DFT (r2SCAN) predicts that the orthorhombic MnCoAlB2(010) surface [Amm2] (7.2 Å film) (remark: doubtful: the cells may be in different spin or electronic states, so their differences needn't come from the stated change) has a specific surface energy of 2.57 J m⁻². MACE-MPA-0+D3(BJ) (machine-learned potential) gives In8Se5S3 [Cm] a cell volume per atom of 29.2 Å3/atom. DFT (r2SCAN) gives a neutral missing selenium atom (next to 6 In) in trigonal In5GaTe4Se2 [P3m1] (36-atom cell) an average outward relaxation of the first-neighbor shell around the defect of -0.388 Å and a largest displacement of a host atom of 1.058 Å. hybrid DFT (HSE06) gives neutral rhodium on the zinc site in cubic RhZnSn [F-43m] (24-atom cell) a density of states N(E) averaged over approximately E_F ± 0.4 eV of 0.438 states/eV per atom. PET-OMat-S (machine-learned potential) predicts that Pt2In3 [C2/m] has a cell volume per atom of 20.8 Å3/atom. DFT (r2SCAN) predicts that a neutral Ga-on-Sc antisite in ScHfCuGa [F-43m] (32-atom cell) has a density of states N(E) averaged over approximately E_F ± 0.4 eV of 0.551 states/eV per atom, a near-E_F spin polarization of 3.23 %, a net spin magnetisation per cell of 5.835 μB and a largest on-site spin moment of 0.509 μB. In the lab, GaAs (F-43m) shows an ionisation energy of 5.66 eV (single crystal, (100) face, S-passivated surface, not clean, UPS). DFT (r2SCAN) predicts that the (100) surface of GaAs [P42/mnm] (13.8 Å film) has a VBM depth below vacuum of 5.28 eV. DFT (r2SCAN) gives P substituting for N (next to 4 Al) in WMoAl2N4 [P3m1] (1 in 16) a lattice parameter along the a axis of 3.070 Å, a unit-cell parameter c of 11.38 Å, a mean dopant-site bond length (CN = 4) of 2.174 Å and an atomic volume change ΔΩ/Ω_0 of 4.362 %. SG4 gives the trigonal CaAu2AgZn2(11-20) surface [P-3m1] (8.9 Å film) an electron work function of 3.85 eV. BEEF-vdW gives a thin film exposing the (11-20) face of SrCaRhGa (about 11 Å thick (on the ordered crystal's own axes), with Sn for the outermost Ga) an electron work function of 3.45 eV. DFT (PBEsol) gives monoclinic Ag3In [C2/m] a density of states N(E) averaged over approximately E_F ± 0.4 eV of 0.301 states/eV per atom. hybrid DFT (HSE06) predicts that monoclinic TaIrO4 [C2/m] has a formation energy from the elements of -1.89 eV per atom. Experiment gives undoped BaSi2 (Pnma) a band gap of 1.24 eV (diffuse reflectance). hybrid DFT (HSE06) predicts that manganese at the silicon position (site 2 of 3) in orthorhombic BaSi2 (1 in 16) has a calculated max. energy gap near E_F of 0.562 eV, a calculated ε(lowest unoccupied) − ε(highest occupied) of 0.562 eV, a net spin magnetisation per cell of 5 μB and a largest on-site spin moment of 4.370 μB. OFR2 gives Al2In2AsSb3 [C2] a directional harmonic mean hole mass ⟨1/m_h*⟩⁻¹ of 0.122 m_e and an In4AsSb3–Al4AsSb3 mixing energy (I-42m endmembers as reference) of 0.706 meV atom⁻¹. GFN1-xTB (tight binding) gives sulfur at the selenium position (next to 4 Mo) in Chevrel-phase NaMo6Se8 (1 in 16) a density of states N(E) averaged over approximately E_F ± 0.4 eV of 0.818 states/eV per atom. vdW-DF2 predicts that tetragonal Hf5Zr2N7 [I4/mmm] has a density of states N(E) averaged over approximately E_F ± 0.4 eV of 0.341 states/eV per atom.